First-principles data

| formula | space group | system | functional | remark | result | expt. |
|---|---|---|---|---|---|---|
| MgMnGe (001) surface | P4/nmm | 12.9 Å film | DFT-PBE | - | net magnetic moment 0.7 μB/atom | - |
| NaAsF6 | R-3 | - | HSE06@PBE | - | computed widest gap near the Fermi level 7.586 eV; computed gap between filled and empty levels 7.586 eV | - |
| fcc copper | - | substitutional nickel dopant, 1 in 27 | DFT-PBEsol | doubtful | substitution energy -0.1 eV | - |
| SrPb3 | Pm-3m | - | DFT-PBE | - | formation energy -0.4 eV/atom | - |
| CsCl-type LaZn | - | - | DFT-r2SCAN | - | density of states within about 0.4 eV of the Fermi level 0.936 states/eV per atom | - |
| FeNi3B4 | Amm2 | - | DFT-PBEsol | - | volume 8 Å³/atom | - |
| tin (Sn) | Imma | (100) facet, 5.8 Å film | DFT-PBEsol | doubtful: it includes the strain energy of another functional's geometry | surface energy 0.5 J/m2 | Sn (I41/amd): mean surface energy 0.68 J/m² (polycrystal) |
| B2 ScRh | Pm-3m | - | DFT-r2SCAN | - | volume 17 Å³/atom | volume 16.45 Å³/atom (diffraction) |
| kyawthuite (bismuth antimonate) | - | neutral vacant oxygen site (3-fold site), 36-atom cell, from the pure elements | DFT-PBEsol | - | formation energy 3.0 eV | - |
| ordered GaTe0.5Se0.5 | Cm | sheet, 3 layers | PBE+D3 | doubtful | ionization energy 4.5 eV | - |
| Nb3Mo4 | C2/m | (001) surface, 7.1 Å film | PBE+rVV10L | - | computed band gap 0.0 eV | - |
| γ-TiCu (001) surface | - | 5.9 Å film | DFT-PBE | - | density of states within about 0.2 eV of the Fermi level 2.341 states/eV per atom | - |
| ordered Cd0.5Zn0.5O | P3m1 | - | HSE03 | - | computed smallest direct gap 1.205 eV | - |
| molybdenum phosphide (MoP) | P63/mmc | (11-20) facet, 4.8 Å film | DFT-PBEsol | - | density of states within about 0.2 eV of the Fermi level 0.658 states/eV per atom | - |
| ordered SnS1.5Te0.5 | Ima2 | indium at the tin position (next to 4 S and 2 Te), 1 in 8 | revTPSS | - | computed gap between filled and empty levels 0.000 eV | - |
| MoRu2Al (110) surface | Fm-3m | 4.3 Å film | DFT-PBEsol | - | surface energy 2.4 J/m2 | - |